Calculated properties

According to r²SCAN, Pb4Se3Te in R3m, no. 160 has a volume of 39.9 Å^3/atom. According to r2SCAN+rVV10, Ni2Sc7Te2 in Imm2, no. 44 has a volume of 21.3 Å^3/atom. According to PET-OMAD-S (machine-learned potential), TiSiSe in P4/nmm has a volume of 15.7 Å^3/atom. According to PBEsol, BiCl6Cs in R-3m, no. 166 has a volume of 33.9 Å^3/atom. At the HSE06 level, Sr4N2FCl in R-3m shows a volume of 21.0 Å^3/atom. At the MACE-MPA-0 (machine-learned potential) level, AsLu2Te in P63/mmc, no. 194 shows a volume of 25.3 Å^3/atom. According to PET-OMat-S (machine-learned potential), Co4Rh in I4/m, no. 87 has a volume of 11.7 Å^3/atom. According to PBEsol, BeCuGaSe3 in Cc, no. 9 (-1% biaxial strain in the (001) plane) has a volume of 19.6 Å^3/atom. At the r²SCAN level, AgHgIS in Pmma, no. 51 (+1.6% biaxial strain in the (001) plane) shows a volume of 30.1 Å^3/atom. As measured, unstrained AgHgIS (Pmma) has a volume of 29.06 Å³/atom (diffraction). According to PBEsol, SnTiZn in P63/mmc, no. 194 has a volume of 17.4 Å^3/atom. At the r²SCAN level, Sc4SiTe3 in Pm-3m shows a volume of 24.3 Å^3/atom. At the r²SCAN level, AgCuO4Sb2 in Pmn21, no. 31 shows a volume of 14.7 Å^3/atom.